Calculated properties

orthorhombic osmium diboride was studied in LAK, where its bulk modulus equals 311 GPa. Experiment gives it a bulk modulus of 343 GPa (equation of state). Within r2SCAN+D3, zircon erbium orthovanadate is found to have a bulk modulus of 154 GPa. Measurements on ErVO4 (I41/amd) find a bulk modulus of 134 GPa (single crystal, single-crystal XRD in helium). NaVSi2O6 (C2/c) was studied in PBE+D3, Reuss's bound, as under hydrostatic pressure, where its bulk modulus equals 110 GPa. When it is measured, the bulk modulus is 114.7 GPa (single crystal, single-crystal XRD in diamond-anvil cell to 11 GPa). rock-salt VN (Fm-3m) was studied in optB88-vdW, where its bulk modulus equals 321 GPa. Measurements on VN (B1, Fm-3m) find a bulk modulus of 268 GPa (film on MgO substrate). Within r2SCANh, YIG garnet is found to have a bulk modulus of 170 GPa. When it is measured, the bulk modulus is 163.97 GPa (garnet, cubic, 293 K, adiabatic, from single-crystal elastic constants, ultrasonic pulse). Within MS2, FeGe(OH)6 (P1, #1) is found to have a bulk modulus of 105 GPa. Measurements on FeGe(OH)6 (tetragonal stottite, P42/n) find a bulk modulus of 78.4 GPa (single crystal, 300 K, high-pressure single-crystal X-ray diffraction). Within AM05, inyoite (CaB3O3(OH)5·4H2O) (remark: it relaxed far from the starting structure) is found to have a bulk modulus of 30 GPa. Within r²SCAN, Ca5(PO4)3F (P63/m) is found to have a bulk modulus of 95 GPa. In the lab, Ca5(PO4)3F (P63/m) shows a bulk modulus of 94 GPa (apatite, powder, natural mineral, isotropic compact, extrapolated from high pressure to full density, ultrasonic wave propagation).